DFT results

[DD-r²SCANH with spin-orbit coupling] CdSb2O6 [#162]: calculated E_gap = 4.76 eV; vs experimental value: optical gap 3.48 eV (at an unstated temperature, from a diffuse-reflectance Tauc plot, on a powder)